DFT results

formula  symmetry  system  experimental value  functional  remark  result
CuO  P42/mmc  at 4 GPa  -  DFT (PBE)  -  volumetric change -2.719 %
Fe2 O5 P1  #74  -  Fe2 O5 P1 (Pnma): ordered moment 4.22 μB (for Fe, the larger of two iron sites, at 12.1 K)  r2SCAN meta-GGA  -  N(E) within ~0.4 eV of EF 0.141 states/eV per atom; largest atomic spin magnetic moment 3.899 Bohr magnetons
Al1 In3 P4  #8  -  -  r2SCAN meta-GGA  -  P-site bond length averaged over the 4 nearest neighbours 2.510 Å
Cl6 Cs2 In1 Li1  #166  -  -  DFT (PBEsol)  -  hole effective mass (harmonic mean over directions) 1.571 m₀
rock salt LaAs  #225  -  -  optB88-vdW  -  theoretical band gap 0.00 eV
Na2MoO4  Fd-3m  +1% biaxial strain in the (001) plane  -  CHGNet 0.3.0 (machine-learned potential)  -  energy difference ΔE with respect to the unstrained lattice 0.738 meV atom⁻¹; half-trace of the in-plane stress tensor (compression negative) 0.802 GPa
Br3 Cl3 Cs2 Sn2  #47  -  -  PET-OMat-S (machine-learned potential)  -  relative energy vs. P-4m2 ordering -2.977 meV atom⁻¹
Sr2CaTi2O7  I4mm  +0.75% shear strain between [001] and [110]  -  DFT (PBE)  doubtful: the cells may differ in a second way, such as a distortion that only some of them made, so their differences needn't come from the stated change  theoretical band gap 1.88 eV
Ge1 O7 Si1 Y2  #8  +3% [001] uniaxial strain, lateral dimensions fixed  -  HSE06@PBE  -  theoretical minimum direct band gap 6.203 eV
Mo3P  I-42m  -  -  TPSS  -  N(E) within ~0.4 eV of EF 0.694 states/eV per atom
Hf1 S1 Se1  -  freestanding sheet  -  DFT (PBE)  without LO-TO splitting  ω_max(Γ) 301 cm⁻¹
rock salt CdS  -  -  -  DFT (PBEsol)  doubtful: it includes the strain energy of another functional's geometry  relative energy vs. the wurtzite polymorph 84.63 meV atom⁻¹